TaSTe (space group No. 187)
functional: PBE+D3(BJ)
theoretical density: 8.769 g/cc
avg. NN distance r_NN: 2.641 Å
cell parameter a: 3.375 Å
unit cell dimension c: 13.08 Å
average nearest-neighbor distance at the 6-coordinate Ta site: 2.641 Å

Pd₅AlI₂, 2D form, uniaxial strain of -0.75% in the sheet plane, transverse to the shortest primitive vector
functional: PBEsol
vacuum work function: 4.3 eV

Tl2CsScF6 (space group I4/m)
functional: LAK
remark: doubtful
directionally averaged hole effective mass (harmonic mean): 1.520 mₑ

ordered LiTa₀.₅Nb₀.₅O₃ (space group No. 146), at 1.5 gigapascals
functional: LDA
remark: doubtful
electron band mass: 1.15 mₑ

KBiO₂ (space group No. 99)
functional: PBEsol
V/N: 17 A^3/atom
experimental value: KBiO2 (C2/c): volume = 18.92 Å³/atom (diffraction)

AsGa₂AlN₄ (space group No. 111)
functional: PBEsol
V/N: 12 A^3/atom

CrWN₂ (space group No. 164)
functional: PBEsol
remark: doubtful
ΔE_f: -0.8 eV/atom

2H-niobium diselenide
functional: vdW-DF-C09
density of states within about 0.2 eV of the Fermi energy: 0.985 states/eV per atom
isotropic shear modulus μ (Hill approximation): 21.95 GPa
Hill-averaged Young's modulus: 57.34 GPa
elastic constant C11: 146.4 GPa
elastic constant C12: 51.48 GPa
elastic constant C13: 13.47 GPa
experimental value: C11 = 106 GPa, C12 = 14 GPa, C13 = 31 GPa

YInGeSiO7 (space group P1)
functional: HSE06@PBE
calculated minimum direct band gap: 4.829 eV

CoCl2 (space group P-3m1)
functional: LDA+U
highest spin moment of any atom: 2.614 Bohr magnetons
experimental value: CoCl2 (R-3m): ordered moment = 3.15 μB (for Co, 4.2 K)

RhCo (space group No. 156)
functional: PBEsol
lowest Γ-point phonon frequency excluding acoustic modes (imaginary reported as negative): 102.1 cm^-1

AgSbTe₂ (silver antimony telluride) (space group No. 123)
functional: PBE
V/N: 29 A^3/atom
experimental value: volume = 27.91 Å³/atom (293 K, diffraction)

ordered Mg₀.₂₅Zn₀.₇₅O (space group No. 121), +1.5% isotropic strain within the (001) plane
functional: SevenNet-l3i5 (machine-learned potential)
strain-induced change in total energy: 1.589 meV atom⁻¹
average in-plane normal stress (+ tensile, − compressive): 1.347 GPa

PbSrHf2O6 (space group P4/mmm)
functional: PBEsol
remark: doubtful
electron band mass: 0.46 mₑ

Li₂SnCl₆ (space group No. 225)
functional: PBEsol
remark: doubtful
directionally averaged hole effective mass (harmonic mean): 1.238 mₑ

TaNb7N8 (space group P2/m)
functional: PBEsol
ΔE_f: -1.2 eV/atom